Calculated properties

DFT (PBEsol) run on SrMg₂PAs (#156) finished: static dielectric constant = 14.7
DFT (PBEsol) run on ZrIr2Ni (P4/mmm) finished: volume = 14.5 Å³/atom
DFT (PBEsol) run on NbNi₃Al₄ (#6) finished: lowest optical phonon at the zone centre (negative if imaginary) = 65.42 cm⁻¹
DFT (PBEsol) run on BaMg₇O₈ (#187) finished: mean electronic relative permittivity = 3.923, long-wavelength refractive index (mean over directions) = 1.981
DFT (PBEsol) run on LuY₄ (#87), in the unit cell of LaY₄ finished: resistivity times mean free path, ρλ (along c) = 10.22 10⁻¹⁶ Ω m²
rVV10 run on Zr3TiP2Se4 (Pm) (remark: without LO-TO splitting) finished: highest zone-center phonon frequency = 360 cm-1
r²SCAN+D3(BJ) run on Ca₂Mg₂Au₄AlGa (#21) finished: density of states within about 0.4 eV of the Fermi level = 0.430 states/eV per atom
r2SCAN meta-GGA run on ZrMo₂AlN₄ (#156) finished: formation energy = -0.75 eV/atom
HSE06 hybrid DFT run on CdZn₂Te₃ (#156), at p = 1.5 GPa finished: lattice constant a = 4.388 Å, lattice constant c = 10.83 Å, density = 5.757 g/cm³, mean distance to the nearest neighbour = 2.661 Å, mean distance from the Te site to its 4 nearest neighbours = 2.696 Å
PET-OMat-S+D3(BJ) (machine-learned potential) run on KAg₂PSe₄ (#121) (remark: without LO-TO splitting) finished: highest zone-center phonon frequency = 399 cm-1
r2SCAN meta-GGA run on BaSrPd2P2 (P-3m1) finished: density = 5.961 g/cm³, mean distance to the nearest neighbour = 2.718 Å, lattice constant a = 4.173 Å, lattice constant c = 9.232 Å, mean distance from the Sr site to its 12 nearest neighbours = 3.270 Å
PET-OMat-S (machine-learned potential) run on SrAg₂Te₂ (#164) finished: volume = 29.9 Å³/atom
DFT (PBEsol) run on Ba₂AuP (#225) finished: lowest optical phonon at the zone centre (negative if imaginary) = 64.59 cm⁻¹, birefringence (extraordinary less ordinary index) = 0.000
DFT (PBEsol) run on HfTi₄Mn (#12), (001) in-plane biaxial strain of -3.6% finished: lowest optical phonon at the zone centre (negative if imaginary) = 103.4 cm⁻¹
vdW-DF3-opt1 run on KInTe₂ (#119) finished: volume = 35.3 Å³/atom; vs observed: KInTe2 (I4/mcm): volume 33.53 Å³/atom (diffraction)
r2SCAN meta-GGA run on Cd₂Si₂P₃As (#5) finished: mean electron effective mass = 0.34 m_e
r2SCAN meta-GGA run on BaIn₂ (#74), (001) in-plane biaxial strain of +1.5% (remark: without LO-TO splitting) finished: highest zone-center phonon frequency = 136 cm-1
r²SCAN+SOC run on defect chalcopyrite MnGa₂S₄ finished: net magnetic moment = 0.71 μB/atom
DFT (PBEsol) run on HgCd₂S₃ (#119) finished: shear modulus (Hill average) = 16.93 GPa, Young's modulus (Hill average) = 46.51 GPa, elastic constant C11 = 90.12 GPa, elastic constant C12 = 38.72 GPa, elastic constant C13 = 54.94 GPa
PBEsol on HSE06 bands+SOC run on ScInGaN3 (P3m1), +0.75% uniaxial strain along [0001] finished: electron mobility at 300 K (mean over directions) = 286.3 cm²/(V s), electron mobility at 300 K (along the stress) = 316.1 cm²/(V s), electron mobility at 300 K (across the stress, on average) = 271.4 cm²/(V s), hole mobility at 300 K (mean over directions) = 64.49 cm²/(V s), hole mobility at 300 K (along the stress) = 64.50 cm²/(V s), hole mobility at 300 K (across the stress, on average) = 64.49 cm²/(V s)
HSE03 run on CaNi₄O₈ (#166) finished: net magnetic moment = 0.15 μB/atom
HSE06 hybrid DFT run on Ti4NiAg (Cmmm), on the lattice of Ti4PdAg finished: lowest optical phonon at the zone centre (negative if imaginary) = -124.6 cm⁻¹
r²SCAN+rVV10 run on Mg₂CdPd₃Zn₂ (#71) finished: formation energy = -0.51 eV/atom
r2SCAN meta-GGA run on NbW (#65) finished: electron-phonon coupling constant λ = 0.299, electrons' mean free path at 300 K = 14.10 nm